{"compound": "CuF3", "space_group": "R-3c, rhombohedral", "system": "-1.2% biaxial strain in the (10-10) plane", "method": "PBEsol", "volume [Å³/atom]": 11.8}
{"compound": "Mg2Pd3Sb", "space_group": "P-3m1, trigonal", "method": "PET-OMat-S (machine-learned potential)", "volume [Å³/atom]": 17.0}
{"compound": "HgSeTeZn", "space_group": "P3m1, trigonal", "system": "+3% biaxial strain in the (001) plane", "method": "PET-OMAD-S (machine-learned potential)", "volume [Å³/atom]": 29.4}
{"compound": "trigonal Se", "space_group": "P3121", "system": "-3% biaxial strain in the (0001) plane", "measured": "unstrained Se (P3221): volume 27.10 Å³/atom (diffraction)", "method": "LDA", "remark": "doubtful: it relaxed to a cell whose proportions differ from the given one's by over 8%", "volume [Å³/atom]": 21.9}
{"compound": "Br4HgPbTl2", "space_group": "C2/m, monoclinic", "method": "r2SCAN", "volume [Å³/atom]": 34.5}
{"compound": "ZrTiCu2Si4", "space_group": "P4mm", "method": "r2SCAN", "volume [Å³/atom]": 14.5}
{"compound": "Co4Fe3Mn", "space_group": "Im-3m, cubic", "method": "PBEsol", "volume [Å³/atom]": 11.1}
{"compound": "HfO4Sn", "space_group": "I-4m2, tetragonal", "method": "PBEsol", "volume [Å³/atom]": 13.9}
{"compound": "Mn2FeRu", "space_group": "Pmm2", "system": "at 4 GPa", "method": "r²SCAN+rVV10", "volume [Å³/atom]": 10.9}
{"compound": "InMg2N", "space_group": "P6_3/mmc, hexagonal", "method": "rMS-RPBEl", "volume [Å³/atom]": 17.4}
{"compound": "Ta4ZnC2S", "space_group": "P-6m2", "method": "r2SCAN", "volume [Å³/atom]": 13.9}
{"compound": "Se6TeZr2", "space_group": "C2/m, monoclinic", "method": "r2SCAN", "volume [Å³/atom]": 27.8}
{"compound": "Si2TiZr", "space_group": "P2_1/m, monoclinic", "method": "PBEsol", "volume [Å³/atom]": 16.0}
{"compound": "Al2InN5Sc2", "space_group": "R3m, rhombohedral", "method": "r²SCAN+D3(BJ)", "volume [Å³/atom]": 10.3}
{"compound": "Fe3PbSn2", "space_group": "P6/mmm", "method": "HSE12s", "remark": "not the ground state; doubtful", "volume [Å³/atom]": 20.7}
{"compound": "D022 VAl3", "space_group": "I4/mmm", "system": "-1.6% uniaxial strain along [100]", "method": "r2SCAN", "volume [Å³/atom]": 14.3}
{"compound": "PbSe4Sn2Zn", "space_group": "Cm, monoclinic", "method": "HSE06", "volume [Å³/atom]": 28.7}
{"compound": "Ge2PdRhSr", "space_group": "I-4m2, tetragonal", "method": "MS-B86bl", "volume [Å³/atom]": 19.6}
{"compound": "Ba4MgTe5", "space_group": "R-3m, rhombohedral", "method": "r2SCAN", "volume [Å³/atom]": 40.1}
{"compound": "infinite-layer CaCuO2", "system": "+3% biaxial strain in the (100) plane", "method": "PET-OMAD-S (machine-learned potential)", "volume [Å³/atom]": 12.0}
{"compound": "Ba2SSe", "space_group": "R-3m, rhombohedral", "system": "-1.6% uniaxial strain along [0001]", "method": "PBEsol", "volume [Å³/atom]": 33.4}
{"compound": "Al2As3In2Sb", "space_group": "Cm, monoclinic", "method": "rev-vdW-DF2", "volume [Å³/atom]": 27.5}
{"compound": "AgGaMn", "space_group": "P6_3/mmc, hexagonal", "method": "r2SCAN", "volume [Å³/atom]": 16.1}
{"compound": "Ag4NiRh", "space_group": "I422, tetragonal", "method": "HSE12s", "volume [Å³/atom]": 17.3}